Relaxed structures from a DFT study of Zr on Si's site in HfSiO4 (I41/amd)

They can include metastable forms and reference structures, such as a clean host or a free molecule. Learned potentials proposed many of the starting structures, and made any amorphous part.

A periodic cell (Hf16O64Si15Zr, charge +4), relaxed in DD-RSH-CAM with forces of up to 0.22 eV/Å left:
96
Lattice="6.5812 -6.5812 5.9708 6.5812 6.5812 5.9708 -6.5812 -6.5812 5.9708" pbc="T T T"
O 1.151 -1.593 2.634
O -1.239 -1.703 2.67
Si -0.033 -1.633 3.748
Hf 3.408 1.543 3.889
O 3.237 -2.883 4.131
O 3.231 -0.482 4.172
O -0.002 -2.839 4.818
O -0.055 -0.406 4.811
Hf 0.025 -4.918 5.231
Si 3.188 -1.693 5.218
O -2.17 -4.969 5.583
O 4.468 -4.988 5.616
O 2.07 -4.933 5.677
O 2.172 1.62 5.729
O 4.568 1.604 5.693
O -4.741 -4.903 6.178
O 2.023 -1.689 6.326
O 4.399 -1.628 6.271
Hf 6.388 -1.506 6.543
Si 3.288 -4.939 6.727
Hf -0.016 -1.637 6.731
Hf 6.563 4.763 6.736
Si -3.213 -5.044 6.763
Si 3.375 1.627 6.775
O 6.273 -3.586 6.917
O -0.046 -6.107 7.114
O -0.062 -3.705 7.137
O 6.646 0.434 7.13
O 6.61 2.803 7.134
O 6.162 -6.145 7.314
O 3.34 -6.13 7.843
O -3.244 -3.769 7.83
O 3.337 -3.76 7.836
O 3.349 0.426 7.833
O 3.365 2.839 7.821
O -3.182 -6.18 7.869
Zr 7.838 -3.774 7.958
Hf -3.306 -8.266 8.195
Hf 3.259 -8.25 8.223
Si -0.045 -4.913 8.193
Hf 3.246 -1.658 8.236
Si 6.631 1.61 8.225
O 5.78 -5.75 8.346
O -1.231 -8.182 8.567
O 1.189 -8.147 8.572
O 5.339 -1.567 8.601
O 7.755 -1.843 8.66
O -1.171 -1.565 8.679
O 1.202 -1.601 8.671
O -1.193 -4.905 9.319
O 1.169 -4.918 9.272
O 5.425 1.628 9.287
O 7.825 1.628 9.292
O 7.838 -4.952 9.465
Si -0.023 -8.149 9.612
Hf 3.375 1.63 9.633
Hf 3.114 -4.947 9.704
Si 6.483 -1.647 9.718
Hf 9.871 1.649 9.682
Si 0.032 -1.559 9.774
O 3.26 -2.853 10.113
O 9.882 -2.868 10.115
O 9.86 -0.445 10.104
O 3.227 -9.485 10.153
O 3.206 -7.057 10.163
O 3.222 -0.416 10.158
O -0.037 -9.354 10.66
O -0.039 -6.959 10.717
O 6.472 -2.922 10.707
O 0.009 -2.825 10.792
O 6.596 -0.453 10.774
O 0.007 -0.387 10.906
Hf -0.103 -11.376 11.098
Si 3.224 -8.284 11.231
Hf 0.034 -4.899 11.189
Si 9.862 -1.661 11.196
Si 3.258 -1.649 11.2
Hf 6.726 -4.948 11.333
O 4.542 -4.948 11.452
O 2.11 -4.926 11.599
O 4.481 -1.646 12.245
O 2.023 -8.398 12.348
O 4.455 -8.231 12.299
O 2.064 -1.655 12.297
O 8.655 -1.662 12.261
O 11.071 -1.646 12.277
Si 3.382 -4.922 12.614
Hf 6.558 -1.618 12.672
O 6.638 -6.121 13.147
O 6.653 -3.717 13.122
O 3.348 -6.125 13.707
O 3.358 -3.743 13.713
Hf 3.439 -8.101 14.218
Si 6.646 -4.908 14.213
O 5.396 -4.908 15.237
O 7.821 -4.906 15.336

A periodic cell (Hf16O64Si15Zr, charge +4, net moment 2 μB), relaxed in DD-RSH-CAM with forces of up to 0.28 eV/Å left:
96
Lattice="6.5812 -6.5812 5.9708 6.5812 6.5812 5.9708 -6.5812 -6.5812 5.9708" pbc="T T T"
O 1.15 -1.601 2.627
O -1.238 -1.702 2.673
Si -0.027 -1.643 3.748
Hf 3.407 1.544 3.888
O 3.244 -2.883 4.125
O 3.231 -0.484 4.171
O -0.004 -2.843 4.822
O -0.038 -0.41 4.803
Hf 0.028 -4.919 5.221
Si 3.193 -1.697 5.216
O -2.161 -4.98 5.579
O 4.476 -5.006 5.617
O 2.075 -4.913 5.656
O 2.175 1.615 5.733
O 4.57 1.602 5.691
O -4.734 -4.908 6.158
O 2.029 -1.7 6.329
O 4.406 -1.634 6.267
Hf 6.394 -1.506 6.537
Si 3.284 -4.956 6.718
Hf -0.012 -1.638 6.737
Hf 6.561 4.771 6.746
Si -3.207 -5.05 6.756
Si 3.379 1.621 6.777
O 6.287 -3.594 6.902
O -0.036 -6.106 7.106
O -0.059 -3.702 7.137
O 6.647 0.438 7.122
O 6.607 2.808 7.124
O 6.104 -6.059 7.583
O 3.266 -6.153 7.816
O -3.233 -3.768 7.815
O 3.359 -3.779 7.833
O 3.353 0.417 7.832
O 3.364 2.835 7.821
O -3.186 -6.182 7.864
Zr 7.859 -3.788 7.937
Hf -3.304 -8.267 8.188
Hf 3.253 -8.252 8.215
Si -0.042 -4.913 8.187
Hf 3.252 -1.667 8.236
Si 6.628 1.615 8.216
O -1.231 -8.176 8.559
O 1.187 -8.153 8.563
O 5.624 -5.655 8.567
O 7.76 -1.86 8.649
O 5.347 -1.568 8.591
O 1.205 -1.591 8.683
O -1.166 -1.546 8.685
O -1.192 -4.907 9.312
O 1.167 -4.904 9.273
O 5.425 1.629 9.28
O 7.824 1.629 9.28
O 7.865 -4.931 9.459
Si -0.024 -8.141 9.604
Hf 3.373 1.624 9.633
Hf 3.115 -4.96 9.696
Si 6.491 -1.655 9.709
Hf 9.868 1.648 9.677
Si 0.032 -1.545 9.786
O 3.263 -2.859 10.106
O 9.903 -2.868 10.108
O 9.852 -0.446 10.103
O 3.229 -9.491 10.152
O 3.216 -7.061 10.155
O 3.225 -0.422 10.155
O -0.038 -9.347 10.649
O -0.034 -6.955 10.712
O 6.467 -2.926 10.701
O 0.004 -2.815 10.797
O 6.605 -0.457 10.762
O 0.004 -0.376 10.936
Hf -0.104 -11.364 11.077
Si 3.231 -8.287 11.227
Hf 0.035 -4.895 11.182
Si 3.258 -1.656 11.196
Si 9.867 -1.666 11.191
Hf 6.732 -4.946 11.318
O 4.546 -4.956 11.451
O 2.112 -4.929 11.593
O 8.652 -1.689 12.246
O 4.48 -1.649 12.241
O 2.028 -8.399 12.342
O 4.461 -8.229 12.295
O 2.062 -1.659 12.292
O 11.07 -1.641 12.282
Si 3.384 -4.927 12.609
Hf 6.556 -1.62 12.661
O 6.641 -6.123 13.133
O 6.652 -3.718 13.109
O 3.347 -6.13 13.705
O 3.359 -3.746 13.706
Hf 3.446 -8.104 14.217
Si 6.644 -4.91 14.196
O 5.397 -4.907 15.227
O 7.816 -4.908 15.323

A periodic cell (Hf16O64Si15Zr, charge +3, net moment 1 μB), relaxed in DD-RSH-CAM with forces of up to 0.17 eV/Å left:
96
Lattice="6.5812 -6.5812 5.9708 6.5812 6.5812 5.9708 -6.5812 -6.5812 5.9708" pbc="T T T"
O -1.225 -1.661 2.667
O 1.173 -1.614 2.666
Si -0.027 -1.627 3.755
Hf 3.4 1.574 3.928
O 3.262 -2.878 4.136
O 3.254 -0.474 4.173
O -0.014 -2.846 4.818
O -0.057 -0.425 4.844
Hf 0.031 -4.929 5.214
Si 3.213 -1.683 5.224
O 4.448 -5.013 5.593
O -2.137 -4.947 5.609
O 2.066 -4.92 5.665
O 4.579 1.61 5.715
O 2.182 1.628 5.801
O -4.689 -4.881 6.042
O 2.036 -1.688 6.326
O 4.416 -1.594 6.281
Hf 6.443 -1.519 6.552
Si 3.286 -4.945 6.718
Hf -0.025 -1.653 6.739
Si -3.216 -5.008 6.754
O 6.225 -3.546 6.838
Si 3.398 1.636 6.814
Hf 6.551 4.861 6.755
O -0.037 -6.114 7.099
O -0.053 -3.717 7.134
O 6.65 0.453 7.144
O 6.597 2.844 7.142
O 6.476 -6.056 7.326
O 3.273 -6.131 7.821
O -3.378 -3.765 7.837
O 3.351 -3.76 7.824
O -3.259 -6.155 7.854
Zr 7.656 -4.143 7.917
O 3.364 0.436 7.87
O 3.393 2.851 7.853
Hf -3.309 -8.257 8.198
Hf 3.272 -8.223 8.219
Si -0.038 -4.924 8.189
Hf 3.257 -1.651 8.235
Si 6.616 1.644 8.222
O 5.857 -5.57 8.35
O -1.229 -8.157 8.558
O 1.194 -8.129 8.565
O 7.727 -2.066 8.615
O 5.344 -1.582 8.605
O -1.208 -1.592 8.668
O 1.186 -1.617 8.666
O -1.201 -4.907 9.299
O 1.173 -4.91 9.272
O 5.417 1.635 9.298
O 7.814 1.652 9.289
Si -0.02 -8.134 9.608
O 7.897 -4.985 9.611
Hf 3.134 -4.949 9.688
Si 6.507 -1.722 9.696
Hf 3.356 1.647 9.672
Hf 9.858 1.64 9.674
Si -0.001 -1.576 9.758
O 3.25 -7.033 10.139
O 9.928 -2.873 10.143
O 3.262 -2.849 10.112
O 9.798 -0.464 10.084
O 3.228 -9.459 10.155
O 3.219 -0.408 10.169
O -0.027 -9.356 10.626
O -0.034 -6.948 10.718
O 6.44 -2.955 10.735
O 6.646 -0.497 10.733
O -0.011 -2.815 10.804
O -0.012 -0.386 10.873
Hf -0.128 -11.397 11.084
Si 3.238 -8.247 11.22
Hf 0.041 -4.88 11.202
Si 9.861 -1.656 11.198
Si 3.251 -1.645 11.203
Hf 6.728 -4.969 11.356
O 4.54 -4.96 11.469
O 2.113 -4.926 11.592
O 4.475 -1.635 12.248
O 2.027 -8.272 12.303
O 4.45 -8.257 12.305
O 8.652 -1.691 12.26
O 2.057 -1.646 12.299
O 11.062 -1.606 12.283
Si 3.373 -4.939 12.622
Hf 6.56 -1.626 12.658
O 6.641 -3.718 13.136
O 6.631 -6.133 13.162
O 3.328 -6.143 13.713
O 3.353 -3.748 13.713
Hf 3.352 -8.173 14.202
Si 6.638 -4.913 14.215
O 5.383 -4.916 15.23
O 7.814 -4.91 15.325

A periodic cell (Hf16O64Si15Zr, charge +2), relaxed in DD-RSH-CAM with forces of up to 0.17 eV/Å left:
96
Lattice="6.5812 -6.5812 5.9708 6.5812 6.5812 5.9708 -6.5812 -6.5812 5.9708" pbc="T T T"
O -1.227 -1.669 2.672
O 1.176 -1.58 2.67
Si -0.028 -1.606 3.754
Hf 3.411 1.603 3.944
O 3.265 -2.866 4.13
O 3.274 -0.461 4.178
O -0.009 -2.837 4.811
O -0.043 -0.426 4.866
Hf 0.028 -4.925 5.212
Si 3.235 -1.673 5.227
O 4.423 -4.996 5.571
O -2.141 -4.942 5.625
O 2.056 -4.911 5.653
O 4.594 1.625 5.727
O 2.19 1.617 5.858
O -4.689 -4.931 5.996
O 2.051 -1.68 6.325
O 4.437 -1.59 6.285
Hf 6.489 -1.54 6.583
Si 3.277 -4.948 6.71
Hf -0.02 -1.652 6.738
Si -3.241 -4.99 6.758
O 6.256 -3.527 6.823
Si 3.422 1.635 6.837
Hf 6.546 4.918 6.755
O -0.028 -6.115 7.097
O -0.038 -3.721 7.129
O 6.647 0.469 7.149
O 6.604 2.869 7.146
O 6.389 -6.065 7.221
O 3.211 -6.144 7.793
O -3.43 -3.775 7.84
O 3.338 -3.759 7.809
O -3.312 -6.148 7.857
Zr 7.513 -4.437 7.91
O 3.395 0.435 7.891
O 3.407 2.853 7.873
Hf -3.309 -8.25 8.203
Hf 3.275 -8.22 8.214
Si -0.015 -4.925 8.19
Hf 3.272 -1.654 8.23
Si 6.608 1.666 8.22
O 5.813 -5.511 8.411
O -1.228 -8.146 8.563
O 1.194 -8.132 8.566
O 7.728 -2.044 8.604
O 5.344 -1.588 8.615
O -1.219 -1.614 8.654
O 1.187 -1.63 8.657
O -1.185 -4.91 9.292
O 1.199 -4.909 9.27
O 5.414 1.647 9.307
O 7.809 1.665 9.286
Si -0.017 -8.135 9.617
Hf 3.186 -4.959 9.657
O 7.958 -4.912 9.708
Si 6.53 -1.727 9.688
Si -0.011 -1.595 9.74
Hf 3.342 1.644 9.693
Hf 9.851 1.641 9.664
O 3.281 -7.032 10.12
O 3.277 -2.855 10.109
O 9.95 -2.865 10.148
O 9.784 -0.462 10.08
O 3.221 -9.457 10.163
O 3.22 -0.417 10.171
O -0.021 -9.366 10.618
O -0.019 -6.95 10.726
O 6.645 -0.493 10.73
O 6.441 -2.938 10.756
O -0.012 -2.819 10.801
O -0.019 -0.398 10.839
Hf -0.151 -11.417 11.097
Si 3.253 -8.235 11.212
Hf 0.061 -4.88 11.206
Si 3.252 -1.652 11.202
Si 9.859 -1.648 11.195
Hf 6.739 -4.964 11.36
O 4.552 -4.963 11.471
O 2.131 -4.931 11.577
O 4.456 -8.27 12.301
O 2.045 -8.212 12.286
O 2.056 -1.656 12.296
O 8.648 -1.704 12.253
O 4.47 -1.628 12.255
O 11.054 -1.601 12.284
Si 3.378 -4.945 12.618
Hf 6.56 -1.627 12.654
O 6.634 -3.717 13.144
O 6.626 -6.136 13.169
O 3.329 -6.145 13.713
O 3.352 -3.748 13.707
Hf 3.306 -8.206 14.191
Si 6.634 -4.916 14.219
O 5.375 -4.918 15.226
O 7.813 -4.918 15.321

A periodic cell (Hf16O64Si15Zr), relaxed in DD-RSH-CAM with forces of up to 0.17 eV/Å left:
96
Lattice="6.5812 -6.5812 5.9708 6.5812 6.5812 5.9708 -6.5812 -6.5812 5.9708" pbc="T T T"
O -1.203 -1.605 2.655
O 1.203 -1.604 2.655
Si 0 -1.64 3.728
Hf 3.333 1.645 3.809
O 3.294 -2.846 4.154
O 3.315 -0.438 4.157
O 0 -2.853 4.794
O -0.001 -0.442 4.817
Hf 0 -4.937 5.225
Si 3.295 -1.642 5.225
O -4.495 -4.937 5.633
O 4.495 -4.936 5.633
O -2.085 -4.937 5.656
O 2.085 -4.937 5.655
O 4.519 1.645 5.672
O 2.104 1.645 5.773
O 2.091 -1.643 6.295
O 4.499 -1.623 6.294
Hf 6.582 -1.603 6.64
Hf 6.582 4.892 6.64
Si -3.298 -4.937 6.722
Si 3.298 -4.937 6.722
Hf 0 -1.662 6.696
Si 3.331 1.645 6.778
O 6.58 -6.268 6.874
O 6.583 -3.606 6.874
O 0 -6.135 7.118
O 0 -3.739 7.117
O 6.581 0.446 7.145
O 6.582 2.843 7.145
O -3.331 -6.14 7.795
O 3.333 -6.14 7.795
O -3.333 -3.734 7.795
O 3.332 -3.734 7.795
O 3.349 0.434 7.838
O 3.349 2.855 7.838
Hf -3.299 -8.219 8.21
Hf 3.3 -8.219 8.211
Si 0 -4.937 8.198
Zr 6.582 -4.937 8.207
Hf 3.299 -1.655 8.211
Si 6.581 1.645 8.223
O -1.211 -8.169 8.582
O 1.211 -8.169 8.583
O -1.211 -1.705 8.583
O 1.211 -1.706 8.582
O 5.378 -1.688 8.625
O 7.784 -1.687 8.625
O -1.199 -4.936 9.276
O 1.199 -4.937 9.276
O 5.383 1.644 9.303
O 7.779 1.644 9.303
O 5.253 -4.936 9.546
O 7.91 -4.94 9.546
Si 0 -8.187 9.642
Si 0 -1.687 9.642
Si 6.581 -1.653 9.699
Hf 3.307 1.644 9.725
Hf 9.856 1.645 9.724
Hf 3.248 -4.937 9.781
O 3.288 -9.427 10.125
O 3.268 -7.019 10.127
O 3.267 -2.854 10.127
O 9.895 -2.854 10.127
O 3.288 -0.446 10.125
O 9.876 -0.446 10.126
O -0.001 -9.414 10.647
O 0 -0.459 10.647
O 0 -6.999 10.749
O 0 -2.875 10.749
O 6.582 -2.852 10.786
O 6.581 -0.441 10.765
Hf 0.001 -11.518 11.09
Si 3.287 -8.223 11.196
Hf 0.001 -4.937 11.196
Si 3.287 -1.65 11.195
Si 9.876 -1.65 11.196
Hf 6.581 -4.937 11.307
O 2.063 -4.937 11.643
O 4.478 -4.937 11.745
O 2.082 -8.203 12.263
O 4.491 -8.225 12.266
O 2.083 -1.67 12.264
O 11.08 -1.671 12.264
O 4.491 -1.649 12.265
O 8.672 -1.649 12.266
Si 3.251 -4.937 12.749
Hf 6.581 -1.63 12.666
O 6.582 -6.157 13.131
O 6.582 -3.717 13.131
O 3.232 -6.148 13.809
O 3.232 -3.726 13.809
Hf 3.282 -8.236 14.18
Si 6.581 -4.937 14.181
O 5.363 -4.937 15.232
O 7.8 -4.936 15.232

A periodic cell (Hf16O64Si15Zr, charge -1, net moment 1 μB), relaxed in DD-RSH-CAM with forces of up to 0.20 eV/Å left:
96
Lattice="6.5812 -6.5812 5.9708 6.5812 6.5812 5.9708 -6.5812 -6.5812 5.9708" pbc="T T T"
O -1.196 -1.619 2.633
O 1.212 -1.607 2.668
Si -0.007 -1.639 3.722
Hf 3.298 1.633 3.822
O 3.336 -0.453 4.148
O 3.301 -2.859 4.162
O -0.003 -2.862 4.784
O -0.061 -0.469 4.837
Hf 0.001 -4.941 5.222
Si 3.294 -1.647 5.221
O 4.472 -4.999 5.606
O -4.471 -4.881 5.606
O -2.078 -4.937 5.66
O 2.08 -4.946 5.66
O 4.524 1.639 5.673
O 2.113 1.672 5.807
O 2.082 -1.639 6.28
O 4.489 -1.608 6.296
Hf 6.574 -1.646 6.623
Hf 6.589 4.923 6.621
Si -3.302 -4.934 6.721
Si 3.303 -4.948 6.721
Hf -0.009 -1.667 6.69
O 6.753 -6.26 6.781
O 6.411 -3.625 6.785
Si 3.348 1.648 6.788
O 0.002 -6.138 7.113
O 0 -3.744 7.112
O 6.576 0.438 7.142
O 6.589 2.841 7.142
O -3.333 -6.153 7.775
O 3.327 -6.138 7.809
O -3.323 -3.744 7.81
O 3.332 -3.729 7.775
O 3.357 0.433 7.843
O 3.375 2.861 7.844
Hf -3.298 -8.223 8.207
Hf 3.311 -8.212 8.207
Si 0.001 -4.941 8.199
Zr 6.584 -4.946 8.208
Hf 3.299 -1.659 8.207
Si 6.582 1.64 8.215
O -1.206 -8.168 8.571
O 1.221 -8.15 8.572
O -1.22 -1.733 8.57
O 1.208 -1.716 8.57
O 5.37 -1.692 8.639
O 7.778 -1.686 8.604
O -1.2 -4.947 9.272
O 1.203 -4.935 9.272
O 5.386 1.641 9.302
O 7.779 1.64 9.302
Si 0.008 -8.176 9.627
O 7.901 -5.113 9.634
O 5.266 -4.762 9.631
Si -0.007 -1.707 9.626
Si 6.589 -1.662 9.693
Hf 9.856 1.63 9.725
Hf 3.308 1.65 9.725
Hf 3.287 -4.933 9.791
O 3.301 -9.419 10.113
O 3.286 -7.018 10.131
O 9.879 -2.864 10.132
O 3.248 -2.847 10.119
O 9.862 -0.463 10.112
O 3.281 -0.441 10.133
O 0.03 -9.411 10.61
O -0.029 -0.471 10.606
O -0.001 -7 10.742
O 0.002 -2.883 10.742
O 6.642 -2.83 10.81
O 6.586 -0.438 10.754
Hf 0 -11.523 11.085
Si 3.287 -8.227 11.192
Hf 0.001 -4.942 11.192
Si 3.288 -1.653 11.193
Si 9.877 -1.654 11.192
Hf 6.583 -4.94 11.298
O 2.06 -4.94 11.642
O 4.471 -4.973 11.776
O 2.078 -8.225 12.253
O 4.479 -8.241 12.272
O 2.094 -1.694 12.267
O 4.5 -1.66 12.252
O 11.086 -1.657 12.253
O 8.685 -1.64 12.273
Hf 6.592 -1.633 12.661
Si 3.236 -4.949 12.758
O 6.584 -6.167 13.136
O 6.581 -3.715 13.136
O 3.209 -6.162 13.814
O 3.227 -3.734 13.813
Hf 3.272 -8.252 14.178
Si 6.582 -4.941 14.178
O 5.356 -4.94 15.218
O 7.809 -4.941 15.219

A periodic cell (Hf16O64Si15Zr, charge -2), relaxed in DD-RSH-CAM with forces of up to 0.13 eV/Å left:
96
Lattice="6.5812 -6.5812 5.9708 6.5812 6.5812 5.9708 -6.5812 -6.5812 5.9708" pbc="T T T"
O -1.209 -1.551 2.64
O 1.194 -1.624 2.652
Si -0.009 -1.631 3.724
Hf 3.209 1.642 3.759
O 3.296 -2.825 4.149
O 3.303 -0.43 4.135
O -0.014 -2.856 4.779
O -0.009 -0.462 4.835
Hf 0.086 -4.934 5.24
Si 3.282 -1.624 5.215
O 4.534 -4.945 5.54
O -4.461 -4.932 5.591
O 2.179 -4.935 5.629
O -2.064 -4.932 5.654
O 4.568 1.642 5.669
O 2.167 1.652 5.714
O 2.067 -1.578 6.264
O 4.483 -1.629 6.291
Hf 6.576 -1.616 6.635
Hf 6.578 4.914 6.636
Si -3.295 -4.937 6.707
Hf -0.002 -1.647 6.692
Si 3.474 -4.956 6.811
Si 3.374 1.646 6.753
O 6.653 -6.258 6.878
O 6.633 -3.609 6.878
O -0.012 -6.136 7.112
O -0.009 -3.734 7.112
O 6.61 0.445 7.146
O 6.611 2.848 7.143
O 2.911 -6.245 7.698
O 2.978 -3.637 7.701
O -3.344 -6.151 7.765
O -3.353 -3.727 7.77
O 3.353 0.439 7.822
O 3.358 2.852 7.823
Hf -3.317 -8.237 8.199
Hf 3.254 -8.216 8.195
Si -0.051 -4.935 8.197
Zr 6.207 -4.93 8.19
Hf 3.255 -1.656 8.199
Si 6.599 1.648 8.22
O -1.23 -8.178 8.573
O 1.187 -8.198 8.597
O -1.231 -1.689 8.576
O 1.186 -1.686 8.592
O 5.369 -1.743 8.621
O 7.772 -1.668 8.615
O -1.269 -4.936 9.241
O 1.118 -4.927 9.308
O 5.39 1.648 9.285
O 7.777 1.653 9.32
O 7.768 -4.962 9.491
Hf 3.263 -4.937 9.464
Si -0.028 -8.19 9.642
Si -0.026 -1.683 9.641
Si 6.577 -1.654 9.697
Hf 3.334 1.647 9.718
Hf 9.858 1.643 9.751
O 5.207 -4.855 9.889
O 3.297 -9.413 10.117
O 3.288 -7.002 10.074
O 3.257 -2.86 10.073
O 9.884 -2.866 10.106
O 3.294 -0.451 10.121
O 9.868 -0.471 10.123
O -0.032 -9.409 10.657
O -0.022 -7.001 10.743
O -0.027 -2.868 10.746
O -0.02 -0.462 10.655
O 6.572 -0.425 10.747
O 6.61 -2.815 10.815
Hf 0.036 -11.519 11.087
Si 3.289 -8.186 11.167
Hf 0.045 -4.933 11.188
Si 3.284 -1.682 11.167
Si 9.861 -1.673 11.187
Hf 6.609 -4.931 11.338
O 2.171 -4.939 11.609
O 2.073 -8.183 12.226
O 4.724 -4.978 12.179
O 2.076 -1.685 12.236
O 4.484 -1.688 12.247
O 8.652 -1.725 12.241
O 4.478 -8.193 12.257
O 11.065 -1.653 12.261
Hf 6.583 -1.64 12.661
Si 3.291 -4.946 12.776
O 6.744 -6.185 13.168
O 6.721 -3.69 13.165
O 3.145 -6.159 13.847
O 3.168 -3.72 13.836
Hf 3.261 -8.221 14.175
Si 6.619 -4.938 14.172
O 5.388 -4.943 15.198
O 7.822 -4.929 15.256

A periodic cell (Hf16O64Si15Zr, charge -3, net moment 1 μB), relaxed in DD-RSH-CAM with forces of up to 0.11 eV/Å left:
96
Lattice="6.5812 -6.5812 5.9708 6.5812 6.5812 5.9708 -6.5812 -6.5812 5.9708" pbc="T T T"
O -1.239 -1.602 2.73
O 1.199 -1.611 2.685
Si 0.003 -1.669 3.751
Hf 3.341 1.664 3.827
O 3.143 -2.745 4.046
O 3.327 -0.395 4.19
O 0.029 -2.882 4.815
O 0.051 -0.487 4.852
Si 3.295 -1.641 5.207
Hf 0.119 -4.967 5.254
O 4.415 -4.36 5.361
O -4.403 -4.874 5.603
O 2.228 -5.086 5.685
O -1.999 -4.957 5.685
O 4.535 1.663 5.688
O 2.126 1.652 5.786
O 2.121 -1.687 6.317
O 4.513 -1.639 6.262
Hf 6.602 -1.652 6.648
O 5.182 -5.92 6.725
Si 3.639 -5.07 6.691
Si -3.242 -4.909 6.714
Hf 0.03 -1.658 6.721
Hf 6.497 5.285 6.743
Si 3.351 1.631 6.794
O 6.672 -3.646 6.926
O 0.027 -6.149 7.14
O 0.073 -3.745 7.134
O 6.61 0.442 7.168
O 6.614 2.87 7.154
O -3.349 -6.111 7.795
O 3.498 -3.815 7.797
O -3.258 -3.706 7.792
O 3.377 0.395 7.824
O 3.121 -6.176 7.878
O 3.33 2.825 7.87
Zr 6.706 -5.254 8.059
Hf -3.348 -8.197 8.183
Hf 3.272 -8.207 8.233
Si 0.039 -4.942 8.221
Hf 3.334 -1.723 8.197
Si 6.593 1.673 8.217
O -1.233 -8.166 8.603
O 1.184 -8.192 8.587
O -1.175 -1.65 8.587
O 1.236 -1.657 8.614
O 5.4 -1.674 8.609
O 7.818 -1.666 8.659
O -1.196 -4.947 9.251
O 1.213 -4.914 9.307
O 5.403 1.644 9.314
O 7.792 1.646 9.321
O 5.327 -5.101 9.494
O 7.94 -4.916 9.56
Si -0.014 -8.144 9.662
Hf 3.318 -4.973 9.706
Si 0.018 -1.664 9.684
Si 6.59 -1.669 9.694
Hf 3.314 1.633 9.74
Hf 9.873 1.714 9.711
O 3.305 -9.431 10.141
O 3.287 -2.862 10.118
O 9.899 -2.832 10.125
O 3.304 -0.46 10.12
O 9.945 -0.433 10.146
O 3.254 -7.035 10.169
O 0.037 -9.35 10.686
O -0.006 -2.899 10.677
O -0.019 -0.443 10.722
O 0.007 -6.955 10.754
O 6.545 -2.853 10.787
O 6.579 -0.456 10.767
Hf -0.097 -11.469 11.181
Si 3.304 -8.24 11.218
Hf 0.038 -4.858 11.235
Hf 6.6 -4.947 11.222
Si 3.261 -1.656 11.195
Si 9.859 -1.644 11.212
O 2.1 -4.934 11.627
O 4.516 -4.937 11.72
O 8.616 -1.669 12.235
O 2.112 -8.218 12.295
O 4.524 -8.235 12.269
O 11.001 -1.747 12.326
O 2.063 -1.639 12.264
O 4.476 -1.648 12.261
Si 3.281 -4.939 12.72
Hf 6.563 -1.651 12.675
O 6.639 -6.161 13.096
O 6.594 -3.724 13.116
O 3.243 -6.156 13.771
O 3.255 -3.716 13.767
Hf 3.308 -8.217 14.2
Si 6.607 -4.953 14.167
O 5.342 -5.003 15.134
O 7.807 -4.946 15.23

A periodic cell (Hf16O64Si15Zr, charge -4), relaxed in DD-RSH-CAM with forces of up to 0.14 eV/Å left:
96
Lattice="6.5812 -6.5812 5.9708 6.5812 6.5812 5.9708 -6.5812 -6.5812 5.9708" pbc="T T T"
O 1.218 -1.717 2.684
O -1.275 -1.677 2.771
Si 0.007 -1.649 3.733
Hf 3.34 1.659 3.824
O 3.163 -2.744 4.042
O 3.311 -0.396 4.188
O 0.035 -2.865 4.826
O 0.067 -0.483 4.859
Hf 0.117 -4.955 5.247
Si 3.296 -1.643 5.204
O 4.4 -4.347 5.351
O -4.374 -4.871 5.578
O 2.218 -5.08 5.685
O -1.986 -4.945 5.691
O 4.527 1.642 5.68
O 2.122 1.648 5.801
O 2.125 -1.695 6.317
O 4.511 -1.632 6.26
Hf 6.603 -1.658 6.615
O 5.166 -5.872 6.722
Si 3.632 -5.058 6.686
Si -3.239 -4.912 6.712
Hf 0.032 -1.66 6.716
Si 3.353 1.625 6.795
Hf 6.529 5.51 6.839
O 6.684 -3.625 6.868
O 0.029 -6.147 7.122
O 0.075 -3.743 7.141
O 6.608 2.798 7.122
O 6.612 0.385 7.196
O -3.318 -6.112 7.794
O 3.493 -3.808 7.8
O -3.273 -3.708 7.791
O 3.383 0.39 7.824
O 3.123 -6.167 7.881
O 3.335 2.823 7.865
Zr 6.665 -5.167 8.119
Hf -3.354 -8.197 8.18
Hf 3.293 -8.207 8.222
Si 0.033 -4.951 8.217
Hf 3.331 -1.72 8.202
Si 6.594 1.64 8.213
O -1.228 -8.154 8.588
O 1.191 -8.177 8.572
O 5.396 -1.704 8.616
O -1.178 -1.64 8.575
O 1.235 -1.64 8.61
O 7.827 -1.692 8.668
O -1.211 -4.975 9.229
O 1.213 -4.947 9.293
O 5.407 1.635 9.317
O 7.79 1.643 9.322
Si -0.008 -8.137 9.645
O 5.291 -5.083 9.553
O 7.945 -4.903 9.582
Hf 3.297 -4.978 9.715
Si 0.01 -1.671 9.687
Si 6.592 -1.68 9.692
Hf 3.317 1.64 9.737
Hf 9.874 1.717 9.712
O 3.288 -9.433 10.14
O 3.259 -2.861 10.13
O 9.93 -2.835 10.135
O 3.321 -0.459 10.115
O 9.942 -0.433 10.144
O 3.252 -7.034 10.171
O -0.009 -2.97 10.576
O 0.041 -9.344 10.656
O 0.006 -6.951 10.744
O -0.035 -0.448 10.711
O 6.548 -2.853 10.8
O 6.581 -0.458 10.757
Hf -0.088 -11.492 11.203
Si 3.302 -8.243 11.213
Hf 0.031 -4.85 11.24
Hf 6.597 -4.948 11.245
Si 3.26 -1.646 11.2
Si 9.884 -1.64 11.22
O 2.101 -4.948 11.623
O 4.521 -4.943 11.761
O 8.624 -1.677 12.225
O 2.116 -8.213 12.294
O 4.522 -8.237 12.264
O 4.484 -1.662 12.254
O 11.016 -1.701 12.342
O 2.071 -1.584 12.273
Si 3.271 -4.944 12.731
Hf 6.572 -1.646 12.668
O 6.641 -6.16 13.099
O 6.599 -3.722 13.127
O 3.221 -6.164 13.776
O 3.242 -3.716 13.768
Hf 3.309 -8.218 14.205
Si 6.603 -4.955 14.177
O 5.323 -5.012 15.116
O 7.815 -4.955 15.222
